[PET-OMat-S (machine-learned potential)] HfWNbC3 in P3m1: volume per atom = 11.4 A^3/atom
[SevenNet-0 (machine-learned potential)] TiZr2Al in R-3m, -0.8% uniaxial strain along [11-20]: strain energy = -0.017 meV atom⁻¹, σ_uniaxial (tensile > 0) = 0.035 GPa
[r2SCAN meta-GGA] Hf5N5O2 in C2/m, -0.5% uniaxial strain along [010]: volume per atom = 11.5 A^3/atom
[DFT (PBE)] InGaO3 in R3c: me* = 0.16 mₑ
[DFT (PBEsol)] Mg5Zn3O8 in R3m, -2.25% biaxial strain in the (0001) plane: volume per atom = 9.2 A^3/atom
[MACE-MPA-0 (machine-learned potential)] caesium niobate (CsNbO3) in P4mm: volume per atom = 19.3 A^3/atom; vs expt.: CsNbO3 (P21/c): volume = 18.67 Å³/atom (diffraction)
[PET-OMat-S+D3(BJ) (machine-learned potential)] InS in R3m: lowest optical-branch frequency at the BZ center (negative for an imaginary mode) = 44.26 1/cm
[DFT (PBE)] GeTiO4 in P6_3mc: volume per atom = 23.1 A^3/atom
[r2SCAN meta-GGA] Ni3Ag2CuSn2 in Pm: near-Fermi-level density of states (DOS, window half-width ≈ 0.2 eV) = 0.466 states/eV per atom
[rev-vdW-DF2] SnGeS2, atomically thin sheet, -1.5% uniaxial strain in its plane, at right angles to a shortest lattice vector: strain energy = 0.444 meV atom⁻¹, σ2D (uniaxial, tensile positive) = -0.370 N/m
[PBE+D3(BJ)] TaReSSe3 in P3m1: near-Fermi-level density of states (DOS, window half-width ≈ 0.2 eV) = 0.708 states/eV per atom, spin polarisation in the vicinity of the Fermi level = 12.20 %, maximum local spin moment = 0.235 Bohr magnetons
[DFT-LDA] B2 nickel monoaluminide in Pm-3m: near-Fermi-level density of states (DOS, window half-width ≈ 0.2 eV) = 0.396 states/eV per atom, GH = 83.85 GPa, Hill-averaged Young's modulus = 218.0 GPa, elastic modulus C11 = 235.1 GPa, elastic modulus C12 = 154.7 GPa, elastic modulus C44 = 136.5 GPa; vs expt.: shear modulus = 70 GPa (single crystal, aggregate average of measured single-crystal constants), Young's modulus = 206 GPa (B2), C11 = 212 GPa (B2, single crystal, 298 K), C12 = 135.4 GPa (single crystal), C44 = 112.1 GPa (B2)
[r2SCAN meta-GGA] Ga2AlN3 in Immm, -1% uniaxial strain along [001]: volume per atom = 9.0 A^3/atom
[DFT (PBEsol)] LiAgCu in Imma: bulk modulus = 79 GPa
[DFT (PBEsol)] HgBiS2 in P3m1: volume per atom = 27.4 A^3/atom
[HSE06@PBE] SnZrS3 in R3m: calculated Eg (direct) = 2.355 eV; vs expt.: SnZrS3 (Pnma): band gap = 1.21 eV (powder, optical measurement)
[DFT (PBEsol)] MgZnSi2O6 in R3: elastic modulus C13 = 83.30 GPa, elastic modulus C33 = 321.6 GPa, elastic modulus C44 = 64.60 GPa, ν (Hill average) = 0.282, longitudinal sound velocity vl (polycrystalline) = 8.606 km s⁻¹, transverse acoustic velocity vT in polycrystalline form = 4.738 km s⁻¹
[SevenNet-l3i5 (machine-learned potential)] HfNbCrN3 in P3m1: GH = 51.98 GPa, Hill-averaged Young's modulus = 143.3 GPa, elastic modulus C11 = 261.6 GPa, elastic modulus C12 = 181.8 GPa, elastic modulus C13 = 166.3 GPa, elastic modulus C33 = 227.5 GPa
[DFT (PBE)] WSO6 in I4/mmm, at 7.5 GPa: me* = 0.45 mₑ
[r2SCAN meta-GGA] Pt2GeSi in Pmma (remark: doubtful): near-Fermi-level density of states (DOS, window half-width ≈ 0.2 eV) = 0.165 states/eV per atom
[r2SCAN meta-GGA] fluorite-type strontium chloride, +2.25% shear strain between [110] and [001]: calculated Eg (direct) = 6.060 eV; vs expt.: unstrained SrCl2 (Fm-3m): band gap = 7.5 eV
[DFT (PBE)] LuGe2TaO6 in P4/mmm (remark: doubtful: it includes the strain energy of another functional's geometry): formation energy per atom = -1.83 eV atom⁻¹
[DFT (PBE)] alpha-quartz silicon dioxide, -1% biaxial strain in the (0001) plane: calculated band gap = 5.72 eV; vs expt.: unstrained SiO2 (quartz, P3121): band gap = 9.0 eV (approximate)
[SevenNet-0 (machine-learned potential)] Pb2ZnTe3 in P-3m1: elastic modulus C11 = 44.84 GPa, elastic modulus C12 = 49.75 GPa, elastic modulus C13 = 34.64 GPa, elastic modulus C33 = 64.54 GPa, elastic modulus C44 = 12.55 GPa